At the DFT-PBE level, a two-dimensional structure of ruthenium(III) bromide shows a lowest q = 0 optical phonon frequency ν$_{opt}$ (minus sign if imaginary) of 59.81 cm^-1.

According to revPBE, cubic manganese rhodium nickel germanide MnRhNiGe (No. 216) has a magnetic moment of 1.06 Bohr magnetons per atom.

At the DFT-PBEsol level, orthorhombic intermetallic Cr$_{3}$Fe$_{3}$Ga$_{2}$ (No. 38) shows an average DOS within approximately ±0.2 eV of the Fermi level of 0.931 states/eV per atom, a spin polarization around the Fermi energy of 27.42 % and a largest single-site spin moment (m$_{max}$) of 1.848 μB.

At the AM05 level, rhombohedral Co$_{4}$GeSi$_{3}$ (No. 146) (pressurized to 4.5 GPa) shows an average volume per atom of 10.6 Å³/atom.

According to PET-OMat-S (machine-learned potential), rhombohedral tantalum aluminum carbide Ta$_{5}$Al$_{2}$C$_{3}$ (No. 166) (remark: without LO-TO splitting) has an ω$_{max}$(Γ) of 650 cm^-1.

At the AM05 level, cubic ReO3 (Pm-3m) (at 10 GPa) (remark: doubtful) shows an average DOS within approximately ±0.2 eV of the Fermi level of 0.208 states/eV per atom.

According to PET-OMAD-S (machine-learned potential), anatase-type zirconia has an average volume per atom of 14.2 Å³/atom. In experiments on ZrO2 (P21/c), the volume is 11.74 Å³/atom (diffraction).

According to PET-OMAD-S (machine-learned potential), trigonal AlBN$_{2}$ (No. 156) has a heat of formation of -1.06 eV/atom.

At the PET-MAD-S 1.6 (machine-learned potential) level, rhombohedral bismuth gallium nitride BiGaN$_{2}$ (No. 166) shows a heat of formation of 0.47 eV/atom.

At the TASK level, tetragonal BST50 (No. 123) (uniaxial strain ε = +2.4% along [100]) shows a theoretical band-gap energy of 2.49 eV. When Ba0.5Sr0.5TiO3 (alloy, Pm-3m) is measured, the optical gap is 3.2 eV (film, spin-coated at 8000 rpm on Si(100), annealed 850 C, reflectance Tauc plot).

According to SevenNet-l3i5+D3(BJ) (machine-learned potential), a two-dimensional structure of WMoS$_{2}$Se$_{2}$ (under an in-plane biaxial strain of +2.25%) has a ΔE vs. the undeformed cell of 12.90 meV/atom and an average in-plane stress (tensile positive) of 2.941 N/m.

According to DFT-PBE, monoclinic intermetallic TiCu (No. 12) has a heat of formation of 0.04 eV/atom. Measurements on TiCu (P4/nmm) find a formation enthalpy of -19.2 kJ/mol (powder, high-temperature calorimetry).

According to DFT-PBE, δ-H$_{3}$AlO$_{3}$ ((001) in-plane biaxial strain of +2%, no out-of-plane cell relaxation) (remark: doubtful) has a direction-averaged hole mass m$_{h}$ (harmonic mean) of 4.572 m₀.

At the DFT-r2SCAN level, cubic magnesium zirconium tin oxide Mg$_{2}$ZrSnO$_{6}$ (No. 225) shows a density ρ of 4.488 g cm⁻³, a mean nearest-neighbor separation of 2.173 Å, an a of 8.066 Å and an average distance from the Mg site to its 12 nearest neighbors of 2.852 Å.

According to rigid-ion Morse (force field), orthorhombic zirconium titanate (No. 26) has an average volume per atom of 19.0 Å³/atom.

According to PBE+D3(BJ), SnSeTe (P-6m2) has a density ρ of 6.589 g cm⁻³, a mean nearest-neighbor separation of 2.952 Å, an a of 3.978 Å, a c of 11.97 Å and an average distance from the Sn site to its 6 nearest neighbors of 2.952 Å.

At the DFT-PBEsol level, hexagonal yttrium scandate (No. 194) shows an a of 3.550 Å, a c of 12.20 Å, a density ρ of 4.535 g cm⁻³ and a mean nearest-neighbor separation of 2.096 Å. Experimentally, YScO3 (perovskite, Pnma) has a density of 4.931 g/cm³ (from unit-cell volume).

At the SevenNet-l3i5 (machine-learned potential) level, a sheet of Bi2S3 shows an average in-plane Young's modulus of the sheet of 50.48 N/m.

At the DFT-PBE level, Zn4SnSe4Te (R3m) shows a m$_{e}$* of 0.14 m₀.

At the DFT-PBEsol level, tetragonal barium scandium niobium oxide Ba$_{2}$ScNbO$_{6}$ (No. 123) (P4/mmm ordered phase, 33% dissimilar pairs) shows an average volume per atom of 13.8 Å³/atom.

At the DFT-PBE level, hexagonal lithium cobalt phosphide LiCo$_{6}$P$_{4}$ (No. 187) (ε$_{biax}$ = -2% in the (11$\bar{2}$0) plane) shows a perpendicular strain ε$_{⊥}$ along the (11$\bar{2}$0) normal of 1.574 %.

According to PET-MAD-S 1.6 (machine-learned potential), PbCdSe2 (Pmn21) has a lowest q = 0 optical phonon frequency ν$_{opt}$ (minus sign if imaginary) of 29.06 cm^-1.

According to SevenNet-0 (machine-learned potential), Mg2GeSiO6 (Cc) (+2.4% biaxial strain in the (010) plane) has a ΔE vs. the undeformed cell of 7.796 meV/atom and an avg. in-plane stress (+ = tension) of 4.630 GPa.

At the DFT-HSE06 level, H-lanthanum borate (No. 11) (uniaxial strain ε = +2% along [001]) shows a theoretical smallest direct gap of 6.481 eV.

According to optB88-vdW, rhombohedral Ga$_{2}$Se$_{2}$Te (No. 160) has an average volume per atom of 24.8 Å³/atom. In the lab, Ga2Se2Te (I41md) shows a volume of 28.26 Å³/atom (diffraction).

At the DFT (LDA) level, HfSiC2 (Cm) shows a density ρ of 7.924 g cm⁻³, a mean nearest-neighbor separation of 1.944 Å, an a of 27.00 Å, a b of 3.254 Å, a c of 5.511 Å and a conventional unit-cell parameter β of 93.32 degrees.

According to r2SCAN+D3(BJ), WSeTe (P63mc) (+1.5% biaxial strain in the (0001) plane) has an average volume per atom of 23.4 Å³/atom.

At the DFT-PBEsol level, monoclinic In$_{2}$Ga$_{2}$PAs$_{3}$ (No. 6) shows a heat of formation of -0.24 eV/atom.

According to DFT-PBE, orthorhombic intermetallic Ba$_{2}$CoGa$_{3}$ (No. 69) has a magnetic moment of 0.14 Bohr magnetons per atom.

According to PET-MAD-S 1.6 (machine-learned potential), hexagonal cadmium arsenide CdAs (No. 186) has a heat of formation of 0.13 eV/atom.

According to DFT-PBEsol, tetragonal lanthanum iron silicide LaFeSi (No. 129) (uniaxial ε_[001] = -4.5%, ε$_{⊥}$ = 0) has a theoretical band-gap energy of 0.00 eV.

At the MACE-MPA-0 (machine-learned potential) level, MgZn2O3 (C2/m) shows an average volume per atom of 10.0 Å³/atom.